Calculated properties

2H-tungsten ditelluride by DD-RSH-CAM -> computed widest gap near the Fermi level 1.154 eV, computed gap between filled and empty levels 1.154 eV; vs experimental value: WTe2 (1T' monolayer, Pmn21): band gap 0.06 eV (monolayer, film, ARPES)
fergusonite YNbO4 in C2/c, S substituting for O (3-fold site), 1 in 16 by DD-RSH-CAM -> computed widest gap near the Fermi level 4.866 eV, computed gap between filled and empty levels 4.866 eV; vs experimental value: YNbO4 (C2/c): optical gap 4.4 eV (at an unstated temperature, from Tauc plots of transmittance, on a single crystal)